First-principles data

With GGA-PBEsol, we obtain for a (100)-oriented surface of AlSc4YN6 [C2/m, monoclinic] (4.7 Å thick film) (remark: doubtful: the cell's symmetry or starting geometry may have kept it from a lower structure) a calculated band gap of 0.00 eV.

Calculations on a (110)-oriented surface of PtLaAs [I4_1md, tetragonal] (7.4 Å thick film) with HSE06 hybrid DFT yield a calculated band gap of 0.34 eV.

Calculations on NbTaZrN [P4/nmm, tetragonal] with SG4 yield a calculated band gap of 0.00 eV.

With GGA-PBEsol, we obtain for a (11-20)-oriented surface of TiSi2C3 [P3m1, trigonal] (9.4 Å thick film) a calculated band gap of 0.72 eV.

Calculations on TiZrN [C2/m, monoclinic] with HSEsol yield a calculated band gap of 0.00 eV.

With GGA-PBEsol, we obtain for a (100)-oriented surface of GaBaLiP2 [C2/m, monoclinic] (5.4 Å thick film) a calculated band gap of 0.89 eV.

Calculations on a (001)-oriented surface of Sc4BBi2 [I4/mmm, tetragonal] (15.0 Å thick film) with r2SCAN meta-GGA yield a calculated band gap of 0.00 eV.

With r2SCAN meta-GGA, we obtain for the (11-20) surface of CaAlSiH [P3m1] (10.3 Å film) a calculated band gap of 0.71 eV.

With SCAN+rVV10, we obtain for Ag2HgGeTe2Se2 [P1] (remark: doubtful: so small a gap may close between the k-points) a calculated band gap of 0.02 eV.

Calculations on the (010) surface of Au4ZnGe [Fddd] (6.7 Å film) with HSEsol yield a calculated band gap of 0.00 eV.

Calculations on half-Heusler SnPtSc with HSE06 hybrid DFT yield a calculated band gap of 0.00 eV.

Measurements on bulk SiTe (amorphous) find an optical gap of 1.24 eV (mobility edge to mobility edge transition, pump-probe reflectivity). Calculations on a 2D form of SiTe (silicon monotelluride) [R-3m, rhombohedral] (number of layers: 3) with HSE06 hybrid DFT yield a calculated band gap of 0.00 eV.

With HSE06 hybrid DFT, we obtain for a (101)-oriented surface of In4Sc4Y5 [I4/m, tetragonal] (13.2 Å thick film) a calculated band gap of 0.00 eV.

Calculations on a (010)-oriented surface of Cd2BeSeTe2 [Imm2, orthorhombic] (6.4 Å thick film) with HSEsol yield a calculated band gap of 1.65 eV.

With GGA-PBEsol, we obtain for a (100)-oriented surface of GdKTe4 [P4/nbm, tetragonal] (10.1 Å thick film) a calculated band gap of 0.71 eV.

In experiments on bulk ZrNCl (R-3m), the band gap is 3.0 eV. Calculations on a 2D form of alpha-zirconium nitride chloride [Pmmn, orthorhombic] (number of layers: 3) with DFT-LDA yield a calculated band gap of 1.78 eV.